Simulation summary

With HSE06, we obtain for Ti2GaBiS6 (P2_1/m, monoclinic) a computed energy band gap of 1.02 eV.

Calculations on ZnV<sub>2</sub>O<sub>6</sub> (zinc metavanadate) (No. 162) with HSE06 yield a computed energy band gap of 2.75 eV. Experiment gives ZnV2O6 (C2/m) a band gap of 2.09 eV (powder, diffuse reflectance).

Calculations on NpF5 (I4/m) with HSE06 yield a computed energy band gap of 3.76 eV.

With HSE06, we obtain for Ra<sub>2</sub>SrIrO<sub>6</sub> (No. 225) a computed energy band gap of 1.84 eV.

With r²SCAN, we obtain for Ca<sub>5</sub>Rh<sub>2</sub> (No. 12) a computed energy band gap of 0.00 eV.

With r²SCAN+U, we obtain for Cu<sub>2</sub>AlF<sub>6</sub> (No. 58) a computed energy band gap of 0.11 eV.

Calculations on SrPbCl<sub>4</sub> (No. 141) with HSE06 yield a computed energy band gap of 5.03 eV.

With HSE06, we obtain for CsLi<sub>2</sub>ErI<sub>6</sub> (No. 148) (remark: 4f levels left out) a computed energy band gap of 4.41 eV.

Calculations on MgAg<sub>3</sub>Al<sub>3</sub> (No. 148) with r²SCAN yield a computed energy band gap of 0.00 eV.

With HSE06, we obtain for C<sub>4</sub>H<sub>8</sub>Li<sub>2</sub>N<sub>8</sub>O<sub>10</sub> (No. 2) a computed energy band gap of 3.71 eV.

Calculations on C<sub>12</sub>H<sub>18</sub>N<sub>4</sub>Se<sub>2</sub> (No. 15) with r²SCAN+rVV10 yield a computed energy band gap of 3.23 eV.

Calculations on Bi<sub>2</sub>S<sub>6</sub>O<sub>21</sub> (No. 2) with HSE06 yield a computed energy band gap of 6.02 eV.